orthorhombic Y2S2Se [Immm, orthorhombic] | WC | formation enthalpy -2.16 eV/atom
hexagonal V3Te4 [P63/m, hexagonal] | HSE06 | cell volume per atom 22.8 Å³/atom; vs experiment: V3Te4 (C2/m): volume 22.29 Å³/atom (diffraction)